Computed values

Calculations on Ba2O3Sr (space group Immm) with r2SCAN yield an a-axis length of 3.815 Å, a cell length b of 5.418 Å, a unit cell dimension c of 11.56 Å, a ρ of 5.703 g/cm3, a mean distance to the closest neighbouring atom of 2.657 Å and a mean separation ⟨d⟩ between strontium and its 6 closest neighbors of 2.645 Å. Calculations on delafossite LaCuO2 (space group R-3m) with r2SCAN yield an a-axis length of 3.853 Å and a unit cell dimension c of 16.89 Å. Measurements on LaCuO2 (R-3m) find a = 3.83, c = 17.1 Å (diffraction). With r2SCAN, we obtain for substitutional Ti on the Ta site in ReSiTa (space group P31m) (1/9 substitution) an a-axis length of 6.809 Å, a unit cell dimension c of 3.291 Å, an average distance from the dopant site to its 11 nearest neighbors of 2.776 Å and a relative change in volume per atom of -0.295 %. With r2SCAN, we obtain for substitutional Cu on the Zn site in ordered Cd0.5Zn0.5S0.75Se0.25 (space group Fmm2) (10% Cu doping) an a-axis length of 8.013 Å, a cell length b of 8.066 Å, a unit cell dimension c of 11.39 Å, an average distance from the dopant site to its 4 nearest neighbors of 2.342 Å and a relative change in volume per atom of -0.433 %. Calculations on Ag2Al2S3Te (space group C2) with r2SCAN yield an a-axis length of 12.03 Å, a cell length b of 5.794 Å and a unit cell dimension c of 6.031 Å. Calculations on a (100) film of Au2Cu8Si (about 13 Å thick (on the ordered crystal's own axes)) with PBEsol yield an a-axis length of 3.727 Å, a cell length b of 5.827 Å, a mean distance to the closest neighbouring atom of 2.474 Å and a distance between the outermost atomic planes of 11.82 Å. Calculations on substitutional Mo on the Sn site in SnS2 (tin(IV) sulfide) (space group Fd-3m) (1/16 substitution) with HSE06 yield an a-axis length of 10.41 Å, an average distance from the dopant site to its 6 nearest neighbors of 2.461 Å and a relative change in volume per atom of -0.318 %. With r2SCAN, we obtain for substitutional In on the Ga site (site 2 of 4) in Al2AsGa4Sb5 (space group P1) (1/12 substitution) an a-axis length of 4.312 Å, a cell length b of 8.614 Å, a unit cell dimension c of 9.631 Å, an average distance from the dopant site to its 4 nearest neighbors of 2.748 Å and a relative change in volume per atom of 1.104 %. Calculations on KNb2O6Sr (space group Cmmm) with r2SCAN yield an a-axis length of 8.032 Å, a cell length b of 8.037 Å and a unit cell dimension c of 4.012 Å. Calculations on CNNaO (space group R3m) with PBEsol yield an a-axis length of 3.605 Å and a unit cell dimension c of 15.08 Å. As measured, CNNaO (R3m) has a = 3.576, c = 15.1 Å. Calculations on 4H-NbSe2 (space group P-6m2) with r2SCAN+D3(BJ) yield an a-axis length of 3.461 Å and a unit cell dimension c of 25.23 Å. Experiment gives it a = 3.44, c = 25.24 Å (4-layer polytype, refined powder X-ray diffraction). Calculations on substitutional Zn on the In site (site 2 of 2) in BiIn3Te4 (space group Pmmn) (1/12 substitution) with PBEsol yield an a-axis length of 6.220 Å, a cell length b of 12.45 Å, a unit cell dimension c of 6.220 Å, an average distance from the dopant site to its 6 nearest neighbors of 2.954 Å and a relative change in volume per atom of -1.305 %. With PBEsol, we obtain for Ta substituting for Ti in Ti2MoBi (space group P4/mmm) (1 in 16) an a-axis length of 3.440 Å, a unit cell dimension c of 5.983 Å, an average distance from the dopant site to its 14 nearest neighbors of 3.052 Å and a relative change in volume per atom of 0.416 %. Calculations on Au substituting for Co in TiVMoCo (space group P4mm) (1 in 8) with r2SCAN yield an a-axis length of 3.054 Å, a unit cell dimension c of 5.977 Å, an average distance from the dopant site to its 14 nearest neighbors of 2.860 Å and a relative change in volume per atom of 1.825 %. With r2SCAN, we obtain for substitutional Bi on the Ti site in Au2Ti (space group I4/mmm) (1/9 substitution) an a-axis length of 3.478 Å, a unit cell dimension c of 8.638 Å, an average distance from the dopant site to its 10 nearest neighbors of 2.916 Å and a relative change in volume per atom of 3.210 %. With r2SCAN, we obtain for MnO4Ti (space group P21/c) an a-axis length of 5.354 Å, a cell length b of 4.508 Å and a unit cell dimension c of 5.333 Å. With r2SCAN, we obtain for substitutional Al on the In site in Cl6Cu2InTl (space group R-3) (1/4 substitution) an a-axis length of 6.616 Å, a unit cell dimension c of 21.47 Å, an average distance from the dopant site to its 6 nearest neighbors of 2.348 Å and a relative change in volume per atom of -2.083 %. Calculations on S substituting for Se in Rb2SeCl6 (space group Fm-3m) (1 in 4) with r2SCAN yield an a-axis length of 10.05 Å, an average distance from the dopant site to its 6 nearest neighbors of 2.335 Å and a relative change in volume per atom of -0.935 %. Calculations on substitutional Se on the S site in Ag3GeS4 (space group I-42m) (1/16 substitution) with r2SCAN yield an a-axis length of 5.671 Å, a unit cell dimension c of 11.22 Å, an average distance from the dopant site to its 4 nearest neighbors of 2.562 Å and a relative change in volume per atom of 0.866 %. Calculations on substitutional Zn on the Co site (site 1 of 4) in Co7Fe3 (space group P-6m2) (4.76% Zn doping) with PBEsol yield an a-axis length of 2.456 Å, a unit cell dimension c of 20.20 Å, an average distance from the dopant site to its 12 nearest neighbors of 2.488 Å and a relative change in volume per atom of 3.410 %. With r2SCAN, we obtain for Au3InPd (space group Cmcm) an a-axis length of 4.104 Å, a cell length b of 21.59 Å, a unit cell dimension c of 3.950 Å, a ρ of 15.41 g/cm3, a mean distance to the closest neighbouring atom of 2.849 Å and a separation of the closest pair of atoms of 2.848 Å. Calculations on substitutional C on the P site (3-fold site) in NiPW (space group P31m) (1/9 substitution) with r2SCAN yield an a-axis length of 5.733 Å, a unit cell dimension c of 3.784 Å, an average distance from the dopant site to its 3 nearest neighbors of 2.028 Å and a relative change in volume per atom of -1.730 %. With r2SCAN, we obtain for Pd3S8 (space group R-3) an a-axis length of 8.400 Å and a unit cell dimension c of 9.884 Å. With r2SCAN, we obtain for GeLaNZn2 (space group Cmcm) an a-axis length of 3.877 Å, a cell length b of 12.01 Å, a unit cell dimension c of 7.242 Å, a ρ of 7.021 g/cm3, a mean distance to the closest neighbouring atom of 2.242 Å and a mean separation ⟨d⟩ between nitrogen and its 2 closest neighbors of 1.995 Å.